Calculated properties

NaMg₄LaP₄ (sodium magnesium lanthanum phosphide) in No. 10 was studied in PBEsol, where its ΔEf equals -0.85 eV/atom.

Ca₂ZrTiO₄S₂ in No. 107 was studied in PBE (remark: doubtful: it includes the strain energy of another functional's geometry), where its ΔEf equals -2.72 eV/atom.

MgLa2TiO6 in P4/mmm was studied in r²SCAN, where its ΔEf equals -3.53 eV/atom.

TaReSn2S8 in Pmm2 was studied in r2SCAN+rVV10, where its ΔEf equals -0.50 eV/atom.

NbReS2Se2 in P-6m2 was studied in rSCAN (remark: doubtful: it includes the strain energy of another functional's geometry), where its ΔEf equals -0.67 eV/atom.

TiS₂ (titanium sulfide) in No. 164 was studied in rev-vdW-DF2, where its ΔEf equals -1.48 eV/atom. Measurements on it find a formation enthalpy of -407 kJ/mol (powder, thermochemical tables of Kubaschewski et al.).

Within PBE, AlGa₃SbP₃ in No. 160 is found to have a ΔEf of -0.34 eV/atom.

Within r²SCAN, Cu₃ZnO₄ (copper zinc oxide) in No. 25 (remark: doubtful: it includes the strain energy of another functional's geometry) is found to have a ΔEf of -0.84 eV/atom.